In3Ga4Sb4As3 in R3m, +2.4% biaxial strain in the (0001) plane; r2SCAN meta-GGA; volume per atom 29.9 A^3/atom
Ca2MoO5 in I4mm, no. 107; HSE06 hybrid DFT; volume per atom 19.0 A^3/atom
HfCo6Ge6 in P6/mmm, no. 191; r2SCAN meta-GGA; volume per atom 12.8 A^3/atom
Hf3Ni in I4/mmm, no. 139; DFT (PBEsol); volume per atom 18.3 A^3/atom
pretulite (ScPO4), +2.4% axial strain in the [100] direction; r2SCAN meta-GGA; volume per atom 10.7 A^3/atom; vs experiment: unstrained ScPO4 (I41/amd): volume 10.50 Å³/atom (diffraction)
YPd5Se in P4/mmm; BEEF-vdW; volume per atom 18.1 A^3/atom
CsNa2BiSe4 in I-42m, no. 121; vdW-DF-cx; volume per atom 33.8 A^3/atom
SmCoGa in P4/nmm, no. 129; DFT (PBEsol); volume per atom 19.1 A^3/atom; vs experiment: SmCoGa (Pnma): volume 18.65 Å³/atom (diffraction)
Mg2GaN in R-3m; PET-OMat-S (machine-learned potential); volume per atom 15.8 A^3/atom
ordered Hf0.5Ti0.5Cr2 in Pmma, no. 51, -3% axial strain in the [100] direction; PET-OMat-S (machine-learned potential); volume per atom 14.0 A^3/atom
NiCu5 in Cmmm, at 5 GPa; SevenNet-l3i5 (machine-learned potential); volume per atom 11.3 A^3/atom
Ga2AlBP3Sb in P3m1, no. 156; PET-MAD-S 1.6 (machine-learned potential); volume per atom 19.9 A^3/atom
CoNi4 in I4/m, no. 87; MACE-MPA-0 (machine-learned potential); volume per atom 11.0 A^3/atom
PdCrSe4 in P2/m, no. 10, ferromagnetic; rev-vdW-DF2; volume per atom 20.1 A^3/atom
Cd2SnMg2Se5 in I4mm, no. 107; r2SCAN meta-GGA; volume per atom 23.0 A^3/atom
Ti5Ru3 in P4/mmm, no. 123, (100) biaxial strain, ε = +1.6%; r2SCAN meta-GGA; volume per atom 15.3 A^3/atom
MgPd6In in P4/mmm, no. 123; rev-vdW-DF2; volume per atom 15.9 A^3/atom
Ca5In in C2/m; HSEsol; volume per atom 36.9 A^3/atom
FeAlGe in P4/nmm, no. 129; HSE06 hybrid DFT; volume per atom 14.0 A^3/atom
Mg3Cd2ZnSe6 in P-4m2, no. 115; PET-MAD-S 1.6 (machine-learned potential); volume per atom 26.5 A^3/atom
Nb3TiC2N2 in P3m1; DFT (PBEsol); volume per atom 10.5 A^3/atom
BaAl2ZrO6 in R-3, no. 148; SevenNet-l3i5+D3(BJ) (machine-learned potential); volume per atom 14.7 A^3/atom
Cu3Se2 in R32, no. 155, 8 GPa; r2SCAN meta-GGA; volume per atom 15.5 A^3/atom; vs experiment: Cu3Se2 (P-421m) at ambient pressure: volume 17.54 Å³/atom (diffraction)
ScZrTaO6 in P4_2nm, no. 102; r2SCAN meta-GGA; volume per atom 12.2 A^3/atom
CIN in Pmmn, no. 59; rVV10 (remark: doubtful: it relaxed to a cell whose proportions differ from the given one's by over 8%); volume per atom 25.3 A^3/atom
bromoform (CHBr3) in P6_3, no. 173, 4.5 GPa; HSE06+D3; volume per atom 19.4 A^3/atom
CsHgAlF6 in P312, no. 149; OFR2; volume per atom 18.7 A^3/atom
C8H12S4 in P-1, no. 2; PET-OMAD-S+D3(BJ) (machine-learned potential); volume per atom 10.0 A^3/atom
Ba2BiH in P4/nmm; PET-OMat-S (machine-learned potential); volume per atom 34.1 A^3/atom
zircon-type ScVO4 in I4_1/amd, no. 141, (001) biaxial strain, ε = +2%; DFT (PBEsol); volume per atom 11.9 A^3/atom; vs experiment: unstrained ScVO4 (I41/amd): volume 11.79 Å³/atom (296 K, diffraction)
Ta2TiSi3C6 in P3m1, no. 156, (11-20) biaxial strain, ε = +2%; PET-OMat-S (machine-learned potential); volume per atom 12.6 A^3/atom
Cd4Mg3S2Se5 in R3m, no. 160; r2SCAN meta-GGA; volume per atom 21.1 A^3/atom